First-principles data

1. orthorhombic MgGeN2: LMBJ calculated VBM–CBM gap 4.2 eV; vs measured: MgGeN2 (Pna21): band gap 4.28 eV (film, optical transmittance)
2. Co3NiTe8 in R-3, No. 148: DFT-PBEsol longitudinal sound speed in the polycrystalline material 4.654 km s⁻¹, transverse acoustic velocity v_T in polycrystalline form 2.701 km s⁻¹, elastic-constant Debye temperature T_D 327.9 K
3. SnGeSiO6 in P312, No. 149: optB88-vdW enthalpy of formation -2.2 eV atom⁻¹
4. MgY2ZrN4 in I-42m, No. 121: r²SCAN+D3(BJ)-ATM average electron effective mass 0.87 m0
5. CaHe2HfF6 in Fm-3m, No. 225: DFT-PBEsol ν_VRH 0.319, longitudinal sound speed in the polycrystalline material 5.026 km s⁻¹, transverse acoustic velocity v_T in polycrystalline form 2.591 km s⁻¹, elastic-constant Debye temperature T_D 347.3 K
6. Ga4AlN4As in I-4m2: DFT-HSE06 wavenumber of the lowest-lying optical phonon at the Brillouin zone centre (negative if imaginary) 78.00 1/cm
7. Ba2Sb2O7 in Imma, No. 74: DFT-HSE06 density ρ 6.467 g/cm³, average nearest-neighbor distance ⟨d_NN⟩ 2.076 Å, unit-cell edge length a 7.662 Å, unit-cell edge length b 10.60 Å, c 7.972 Å, mean bond length between the Sb site and its 6 nearest neighbours 2.011 Å
8. Cs4GaI5 in I4: DFT-HSE06 calculated minimum direct energy gap 4.208 eV
9. ZnC4H4S4 in C2, No. 5: DFT-r2SCAN unit-cell edge length a 8.944 Å, unit-cell edge length b 7.386 Å, c 7.484 Å, density ρ 1.873 g/cm³, average nearest-neighbor distance ⟨d_NN⟩ 1.433 Å, angle between the a and c axes of the conventional cell 118.2 deg
10. Y2ScInN4 in Cmmm, No. 65: RS-DDH calculated VBM–CBM gap 1.6 eV
11. Hf2SnS3Se3 in R3: vdW-DF3-opt2 volume per atom 24 Å³ per atom
12. VFeSb in P63/mmc, No. 194, +1.5% uniaxial strain along [1-100]: PBEsol+DMFT maximum long-time d-shell magnetic moment in the paramagnetic phase 0.672 Bohr magnetons, largest instantaneous d-shell magnetic moment 2.023 Bohr magnetons, quasiparticle mass enhancement 1.700
13. Sn3NbGa2N2 in P3m1, No. 156: r²SCAN+SOC volume per atom 19 Å³ per atom
14. ZnAlBTe4 in I-4, No. 82: DFT-r2SCAN volume per atom 28 Å³ per atom
15. Ba2LuO3F in P4/nmm, No. 129: DFT-r2SCAN (remark: without LO-TO splitting) top zone-centre optical mode 572 1/cm
16. TaWMo2As4 in Amm2, No. 38: TPSS N(E) within ~0.2 eV of E_F 0.413 states/eV per atom